Experiment gives GaTe (P63/mmc) a smallest direct gap of 1.45 eV (film, optical transmission). We ran SCAN on GaTe (#160) and found that its computed minimum vertical band gap is 0.687 eV. When nitrogen substituting for carbon (N_C) in Ti₄GaAlC₂ (#187) (substitution level 1/8) is calculated with MACE-MPA-0 (machine-learned potential), the substitutional energy is -1.81 eV. When W substituting for Ti in TiTaSi4 (C2) (1 in 5) is calculated with PET-MAD-S 1.6 (machine-learned potential), the substitutional energy is 1.84 eV. We ran rev-vdW-DF2 on AuCuSn₂ (#58) (remark: doubtful: it includes the strain energy of another functional's geometry) and found that its E_f is -0.01 eV/atom. We ran RPBE on a neutral vacant tellurium site (Va_Te) (site 2 of 2) in WMoS₃Te (#156) (36-atom cell, chemical potentials of the pure elements) (remark: doubtful: it includes the strain energy of another functional's geometry) and found that its formation energy E_f is 0.26 eV. We ran PBE+D3(BJ) on WMo₂VS₈ (#25) and found that its electronic density of states near the Fermi level (within about 0.4 eV) is 0.245 states/eV per atom. We ran PET-OMAD-S+D3(BJ) (machine-learned potential) on Al₄AsP₃ (#215) and found that its E_f is -0.47 eV/atom. Experiment gives AlAs (F-43m) an ionisation energy of 6 eV. We ran DFT (PBE) on B3 AlAs (110) (film thickness 8.1 Å) and found that its IP is 5.36 eV. We ran DFT (PBE) on OsRuAl₄ (110) (#12) (film thickness 5.9 Å) (remark: doubtful: it includes the strain energy of another functional's geometry) and found that its surface energy γ is 2.30 J m⁻². We ran rev-vdW-DF2 on niobium substituting for titanium (Nb_Ti) in HfZrTiN₃ (#156) (substitution level 1/4) (remark: doubtful: it includes the strain energy of another functional's geometry) and found that its substitutional energy is 1.31 eV. When the (110) surface of L10 NiZn (P4/mmm) (7.7 Å film) is calculated with vdW-DF2, the work function is 4.36 eV. When InSe (010) (#58) (film thickness 11.1 Å) is calculated with SCAN (remark: doubtful: it includes the strain energy of another functional's geometry), the surface energy γ is 0.73 J m⁻².